Simulation summary

r2SCAN predicts that RbAc6P5Te2 in R-3m has a volume of 34.5 Å³/atom. r2SCAN predicts that gold aluminum oxide (Au3AlO2) in R-3m has a volume of 13.3 Å³/atom. r2SCAN gives yttrium zirconium oxide (Y2Zr5O13) in R3 a volume of 12.1 Å³/atom. r2SCAN+rVV10 gives LiMgCdAlTe4 in I-4 a volume of 31.6 Å³/atom. r2SCAN+rVV10 gives Zn2InNbN4 in I-42m a volume of 13.1 Å³/atom. r2SCAN gives potassium magnesium phosphide (KMg4P3) in R-3m a volume of 23.2 Å³/atom. r2SCAN gives sodium rhodium phosphide (NaRh5P3) in P4/nmm a volume of 15.1 Å³/atom. r2SCAN+U predicts that YBi11W4Te4O42 in P1 has a volume of 13.3 Å³/atom. r2SCAN predicts that Cu6P2Se5S3 in Pm has a volume of 19.1 Å³/atom. r2SCAN+rVV10 gives actinium germanide (AcGe2) in P6/mmm a volume of 26.0 Å³/atom. r2SCAN+U predicts that MgMnTeO6 in P312 has a volume of 10.8 Å³/atom. r2SCAN gives TlSr2RhNb2O9 in P-3m1 a volume of 12.8 Å³/atom. r2SCAN gives molybdenum aluminum boride (MoAlB4) in P6/mmm a volume of 8.6 Å³/atom. HSE06 predicts that AgGe(NH3)I3 in Cc has a volume of 27.8 Å³/atom. r2SCAN gives AlBO3 in Pnma a volume of 8.2 Å³/atom. Experiment gives AlBO3 (R-3c) a volume of 7.91 Å³/atom (diffraction). r2SCAN+rVV10 gives Cs2RbAl2AsSe3 in Pnma a volume of 33.0 Å³/atom.